First-principles data

orthorhombic SnCa3F2 (Cmcm, orthorhombic) | HSE06 hybrid DFT | volume 23 Å³/atom
tetragonal Cu2AgSbO4 (I-42m, tetragonal) | DFT (PBEsol) | volume 13 Å³/atom
cubic YLa3 (Pm-3m, cubic) | DFT (PBEsol) (remark: doubtful) | volume 34 Å³/atom
hcp Ag (P6_3/mmc, hexagonal), biaxially strained by +1% in the (11-20) plane | PET-OMat-S (machine-learned potential) | lowest optical phonon at the zone centre (negative if imaginary) 50.96 cm⁻¹
monoclinic ordered In0.25Al0.75P0.5Sb0.5 (Cm, monoclinic) | PET-OMat-S (machine-learned potential) | elastic Debye temperature 317.5 K
orthorhombic Mo2YLaN6 (Amm2, orthorhombic), biaxially strained by -2.25% in the (010) plane | r2SCAN meta-GGA (remark: doubtful) | mean electronic relative permittivity 8.898 | long-wavelength refractive index (mean over directions) 2.983
SrCa5P3At3 (Cm) | HSE06 hybrid DFT | theoretical smallest direct gap 2.675 eV
orthorhombic RbO2Cl (Cmcm, orthorhombic) | DFT-LDA | volume 18 Å³/atom
YGa4AlP6 (P3m1) | DFT-LDA | energy of formation -0.5 eV/atom
hexagonal BiSeBr (P6_3mc, hexagonal), under biaxial strain of +2.25% in the (0001) plane, other dimensions fixed | DFT-LDA (remark: without LO-TO splitting) | top optical phonon 184 cm-1; vs experimental value: BiSeBr (Pnma): highest zone-centre phonon 180 cm⁻¹ (film, Raman)
hexagonal Al3Cu2La (P6/mmm, hexagonal) | MACE-MPA-0 (machine-learned potential) | bulk modulus 86 GPa
cubic SnRhTiLi (F-43m, cubic) | PET-OMAD-S+D3(BJ) (machine-learned potential) | volume 14 Å³/atom
trigonal ScGe2BiSe5 (P3m1, trigonal) | r2SCAN+rVV10 | volume 25 Å³/atom
tetragonal InAgRh2 (P4/mmm, tetragonal) | HSE06 hybrid DFT | energy of formation -0.2 eV/atom
γ-Si3N4 (Fd-3m, cubic), under biaxial strain of +3% in the (111) plane, other dimensions fixed | sX-LDA | theoretical smallest direct gap 3.851 eV | energy relative to the unstrained cell 39.64 meV/atom | mean in-plane stress, positive in tension 25.46 GPa; vs experimental value: unstrained Si3N4 (cubic spinel, Fd-3m): band gap 4.8 eV (powder, soft X-ray absorption and emission spectroscopy)
tetragonal CoHf5 (P4/mmm, tetragonal) | PBEsol+DMFT | largest lasting moment of a d shell in the paramagnet 0.422 μB | largest instantaneous moment of a d shell 1.472 μB | mass enhancement of the quasiparticles 1.183